First-principles data

| compound | space group | case | method | remark | result | experimental value |
|---|---|---|---|---|---|---|
| Al₂NP | R3m | -1.5% (0001) biaxial strain | PBEsol | - | E_strained − E_unstrained 4.843 meV/atom; ⟨σ_∥⟩ (tension positive) -3.568 GPa | - |
| PZT 50/50 | P4mm | - | GLLB-SC | doubtful | electron effective mass m* 0.37 m₀ | - |
| GeSi₂N₄ | P2₁/m | +0.8% (001) biaxial strain | PBE | - | E_strained − E_unstrained 1.563 meV/atom; ⟨σ_∥⟩ (tension positive) 3.147 GPa | - |
| Mo₃Ru₅ | Pmm2 | - | PET-OMat-S (machine-learned potential) | - | atomic volume 14.5 Å³ per atom | - |
| Hf₂ZrNbO₈ | Amm2 | -0.5% (010) biaxial strain | PBEsol | - | theoretical electronic band gap 0.00 eV | - |
| NbMo2WSe8 | Pmm2 | -1.5% biaxial strain in the (010) plane | LDA | - | theoretical electronic band gap 0.00 eV | - |
| SnGe₃SSe₃ | Pm | under an applied pressure of 4 GPa | LDA | - | atomic volume 20.9 Å³ per atom | - |
| wurtzite SiGe | P6₃mc | -3% [112̄0] uniaxial strain | PW91 | - | atomic volume 21.6 Å³ per atom | - |
| Bi₂STe₂ | - | two-dimensional (2D) nanosheet | MACE-MPA-0 (machine-learned potential) | without LO-TO splitting | top zone-centre optical mode 216 cm⁻¹ | - |
| RuCoNiAl₆ | P3̄m1 | +2% (0001) biaxial strain | PBEsol | - | relative change in the (0001) interplanar spacing -1.978 % | - |
| HfNbV₂O₈ | P2 | AFM, alternating (001) planes | PBE | - | largest on-site spin moment 1.159 Bohr magnetons; energy difference E − E_FM (reference initialized as FM) 119.2 meV per V atom | - |
| aluminum antimonide | - | -3% [111] uniaxial strain | WC | - | theoretical E_g (direct) 1.086 eV | unstrained AlSb (zincblende, F-43m): smallest direct gap 2.3 eV (0 K, at zone centre) |
| RbLaSi₄ | Pmmm | - | PBEsol | - | unit-cell parameter a 3.919 Å; cell parameter along the b axis 4.406 Å; c-axis lattice parameter 9.031 Å; density ρ 3.586 g/cc; average distance from each atom to its closest neighbor 2.686 Å | - |
| 1T-hafnium diselenide | P3̄m1 | +1.5% (0001) biaxial strain | CHGNet 0.3.0+D3(BJ) (machine-learned potential) | - | atomic volume 24.3 Å³ per atom | - |
| Hf2N | P42/mnm | +2.25% biaxial strain in the (001) plane, other dimensions held | PBE | - | density of states within about 0.2 eV of the Fermi energy 0.419 states/eV per atom | - |
| GeSiO₄ | Cmmm | - | SevenNet-0+D3(BJ) (machine-learned potential) | - | ΔE relative to the P4̄21m configuration -0.444 meV/atom | - |
| Y₂ScInN₄ | I4/mmm | - | mBJ | doubtful | hole effective mass m_h* harmonically averaged over directions 0.567 m₀ | - |
| tungsten diselenide | - | two-dimensional (2D) nanosheet, keeping the WS₂ lattice | HSE06 | - | ionization potential (IP) 5.36 eV | - |
| Co2Cu2InTl | P-6m2 | - | WC | - | magnetic moment 0.40 Bohr magnetons per atom | - |
| lead indium niobate | Pmm2 | - | HSE06 | - | theoretical electronic band gap 3.46 eV | - |
| MgZnO₂ | R3m | - | HSE06+D3(BJ)-ATM+SOC | - | theoretical electronic band gap 3.38 eV | MgZnO2 (alloy, P63mc): band gap 4.5 eV (film) |
| ScInAl₂O₆ | R32 | 0% unlike-species pairs, R32 ordering | MACE-MPA-0 (machine-learned potential) | - | atomic volume 10.6 Å³ per atom | - |
| FeAlNAs | P3m1 | - | PBE | not the ground state | density of states within about 0.2 eV of the Fermi energy 0.819 states/eV per atom; mean Fermi speed 2.947 10⁵ m/s; spin polarization near the Fermi level -47.43 %; largest on-site spin moment 3.207 Bohr magnetons | - |
| B1 lead sulfide | - | - | GW (G0W0 from PBE) | - | theoretical electronic band gap 0.82 eV | band gap 0.42 eV (300 K) |
| ScInN₂ | R3̄m | under an applied pressure of 2 GPa | SevenNet-l3i5 (machine-learned potential) | - | atomic volume 12.2 Å³ per atom | - |
| anti-K2NiF4-type Ca₄Sb₂O | - | - | r²SCAN+rVV10 | - | min. optical phonon freq. at Γ (imag. as negative) 84.17 cm⁻¹ | - |
| In₄Al₂P₅Sb | Cm | keeping the In₄Al₂As₅Sb lattice | r2SCAN | - | theoretical E_g (direct) 0.199 eV | - |
| TaSi3C2Ge2 | Cm | - | MACE-MPA-0 (machine-learned potential) | - | atomic volume 14.3 Å³ per atom | - |
| TiCoNi₂Al₂ | P3m1 | +2% (0001) biaxial strain | EAM (force field) | - | E_strained − E_unstrained 6.940 meV/atom; ⟨σ_∥⟩ (tension positive) 3.777 GPa | - |
| nickel phosphorus trisulfide | C2/m | +1.2% [010] uniaxial strain | PBE+D3(BJ) | not the ground state | unit-cell parameter a 5.744 Å; cell parameter along the b axis 10.09 Å; c-axis lattice parameter 6.434 Å; density ρ 3.466 g/cc; average distance from each atom to its closest neighbor 2.122 Å; shortest bond length from S to its first coordination sphere 2.049 Å | NiPS3 (monoclinic layered, C2/m): a = 5.816, b = 10.074, c = 6.621 Å (single crystal, 293 K, single-crystal XRD, on the paper's own axes) |
| LiAg₃Pd₂H₄ | Amm2 | - | r2SCAN | - | d_max from Pd to its first coordination shell 1.702 Å | - |
| GaAl2P2As | Cm | - | HSE06@PBE | - | theoretical E_g (direct) 2.310 eV | - |